Simulation summary

| crystal | space group | case | theory | remark | result | experiment |
|---|---|---|---|---|---|---|
| Ba$_{2}$CuO$_{3}$ | Immm, no. 71 | - | PBEsol+DMFT | - | maximum long-time d-shell magnetic moment in the paramagnetic phase 0.054 μB; largest unscreened (instantaneous) d-shell local moment 0.689 μB; mass enhancement m*/m 1.202 | - |
| MnIr$_{2}$ | Cmmm, no. 65 | ε_[010] = +2.4%, uniaxial | SevenNet-l3i5 (machine-learned potential) | - | strain energy E$_{s}$ 6.114 meV per atom; uniaxial stress σ (positive in tension) 6.187 GPa | - |
| Mg$_{2}$NF | R-3m, no. 166 | - | r²SCAN | - | V/N 11.0 Å^3/atom | Mg2NF (I41/amd): volume 11.00 Å³/atom (diffraction) |
| Cr$_{3}$Co$_{4}$Zn | R-3m, no. 166 | - | HSE06 | doubtful: the cell isn't fully relaxed | formation energy per atom 0.36 eV/atom | - |
| Cu$_{6}$Zn$_{2}$N | Fm-3m, no. 225 | - | r²SCAN+rVV10 | - | N(E) within ~0.2 eV of E$_{F}$ 0.362 states/eV per atom | - |
| Al$_{3}$BP$_{4}$ | Cm, no. 8 | - | r²SCAN | - | polycrystalline P-wave velocity 8.559 km s⁻¹; transverse elastic wave velocity in the polycrystal 4.972 km s⁻¹; θ$_{D}$ from the mean sound velocity 624.7 K | - |
| Co2RuSn | Fm-3m | - | PET-OMat-S (machine-learned potential) | - | formation energy per atom 0.19 eV/atom | - |
| WSi | P4/nmm, no. 129 | - | r²SCAN | - | compression modulus 256 GPa | - |
| Zr$_{2}$Ti$_{2}$C$_{3}$ | R-3m, no. 166 | - | vdW-DF-cx | doubtful: it includes the strain energy of another functional's geometry | formation energy per atom -0.83 eV/atom | - |
| dicesium selenide | Fm-3m, no. 225 | - | HSE06 | - | volumetric mass density 3.790 g/cm^3; nearest-neighbor distance averaged over all atoms 3.661 Å; cell length a 8.454 Å; mean Se-site bond distance (CN = 8) 3.661 Å | Cs2Se (phase not stated): density 4.39 g/cm³ (pycnometric) |
| BaAl$_{2}$GaSi | I4mm, no. 107 | - | HSE06 | - | N(E) within ~0.4 eV of E$_{F}$ 0.343 states/eV per atom; largest normal-mode wavenumber at the simulation cell's Brillouin-zone center 317.8 cm-1 | - |
| Mg$_{2}$H$_{2}$O$_{3}$ | P-3m1, no. 164 | under uniaxial strain of -3% in the [11-20] direction, other dimensions fixed | r²SCAN+D3(BJ) | - | computed VBM–CBM gap 4.99 eV | - |
| Sr$_{2}$CoZnO$_{2}$Se$_{2}$ | P3m1, no. 156 | ε_[11-20] = -1.5%, uniaxial | PBEsol+SOC | not the ground state | net magnetic moment μ 0.37 μB/atom | - |
| InSnSb | P3m1, no. 156 | ε_[0001] = +0.75%, uniaxial | LDA | - | N(E) within ~0.2 eV of E$_{F}$ 0.394 states/eV per atom; average v$_{F}$ 9.061 10⁵ m/s; strain energy E$_{s}$ 0.381 meV per atom; uniaxial stress σ (positive in tension) 0.228 GPa | - |
| Cs2HfF6 | P-3m1 | - | revPBE0+SOC | - | computed VBM–CBM gap 10.01 eV | - |
| BaCdCO3F2 | P63/m | - | HSE03 | - | computed VBM–CBM gap 5.22 eV | - |
| barium carbodiimide | R-3m, no. 166 | biaxially strained by -0.5% in the (0001) plane | PET-OMat-S (machine-learned potential) | - | V/N 21.0 Å^3/atom | - |
| InAlPAs | R3m, no. 160 | biaxially strained by +0.5% in the (0001) plane | DSH | - | computed VBM–CBM gap 2.08 eV | - |
| YAgS$_{2}$ | C2, no. 5 | same cell size and shape as ScAgS$_{2}$ | HSE06 | - | computed smallest direct gap 2.538 eV | - |
| Cu$_{10}$CoNi | I4/mmm, no. 139 | - | PBEsol+DMFT | - | maximum long-time d-shell magnetic moment in the paramagnetic phase 1.450 μB; largest unscreened (instantaneous) d-shell local moment 1.777 μB; mass enhancement m*/m 4.127 | - |
| In3PS3 | Cm | - | PBEsol | - | formation energy per atom -0.44 eV/atom | - |
| Ag$_{2}$PbSnCl$_{6}$ | R3, no. 146 | - | WC | - | computed smallest direct gap 2.705 eV | - |
| CaScLi2Ga2 | P-3m1 | +3% biaxial strain in the (0001) plane | PBEsol | without LO-TO splitting | top zone-centre optical mode 369 cm-1 | - |
| ScZr2Al | P4/mmm | - | HSE06 | - | compression modulus 90 GPa | - |